First-principles data

According to r²SCAN+rVV10, MnC₁₂N₄H₈Se₂Cl₂ (P1̄, no. 2) has an electron effective mass along an axis tilted 21 degrees from [11̄1] of 7.0 m_e, an electron effective mass along an axis tilted 37 degrees from [111̄] of 7.7 m_e and an electron effective mass along an axis tilted 6 degrees from [11̄1̄] of 14 m_e.

At the HSE06 hybrid DFT level, yttrium carbodiimide (Y₂(CN₂)₃) (C2/m, no. 12) shows a calculated E_gap of 3.57 eV.

At the r2SCAN meta-GGA level, Ti₄NiN₂ (Cmcm, no. 63) (remark: metallic, and in good metals electrons carry most of the heat) shows a Pugh's ratio B/G of 1.65, a longitudinal sound velocity of 8.37 km/s, a sound velocity vT (shear mode) of 4.84 km/s, an average elastic wave velocity vm of 5.37 km/s, a Debye characteristic temperature of 703 K and a minimum lattice thermal conductivity of 1.9 W/(m K).

According to r2SCAN meta-GGA, Ni₃InSnS₂ (R3̄m, no. 166) has a net magnetization of 0.04 Bohr magnetons per atom.

According to r2SCAN meta-GGA, cadmium metasilicate (CdSiO₃) (C2/c, no. 15) has a calculated E_gap of 3.34 eV. As measured, CdSiO3 (P21/c) has a band gap of 5.1 eV (powder, 10 K, synchrotron UV-VUV luminescence excitation edge).

At the r2SCAN meta-GGA level, SrMnAl₄ (Pmma, no. 51) shows a Mn magnetic moment of 2.63 μB.

At the r²SCAN+rVV10 level, Cs₃As₂S₄ (C2/c, no. 15) shows a normalized first moment of the occupied S 3p projected density of states about EF of -2.12 eV.

According to r2SCAN meta-GGA, Sr₅In₂ (Ibam, no. 72) has an electric field gradient (EFG) Vzz at indium nuclei of 0.61 ×10²¹ V/m², an electric field gradient asymmetry η at the indium nucleus of 0.63, a size of the In NMR quadrupolar coupling CQ of 11.3 MHz and a highest nuclear quadrupole resonance frequency of indium of 1.82 MHz.

At the r²SCAN+U level, iron tellurate (Fe₂TeO₆) (P4₂/mnm, no. 136) shows a m* of holes parallel to the (001) plane of 1.8 m_e and an effective mass of holes in the c direction of 2.4 m_e.

According to r2SCAN meta-GGA, La₂Ru₂In (C2/c, no. 15) has an In 5s PDOS per atom integrated over occupied states of 1.2, a normalized first moment of the occupied In 5s projected density of states about EF of -5.89 eV, an In 5p PDOS per atom integrated over occupied states of 2.0 and a normalized first moment of the occupied In 5p projected density of states about EF of -2.20 eV.

According to r2SCAN meta-GGA, HfTi2Mo (Immm) has a density of states at the Fermi energy of 1.00 per eV per atom.

At the r²SCAN shifted to the HSE06 gap level, LiCu2O2 (Pnma) shows a RI (long-wavelength limit) of 2.37, an electronic part of the relative permittivity (εel) of 5.61, a refractive index n (λ = 589 nm) of 2.55, a Δn (long-wavelength limit) of 0.285, a birefringence value (Δn) at λ = 589 nm of 0.390 and a direct absorption edge (α = 1 μm⁻¹) of 2.60 eV.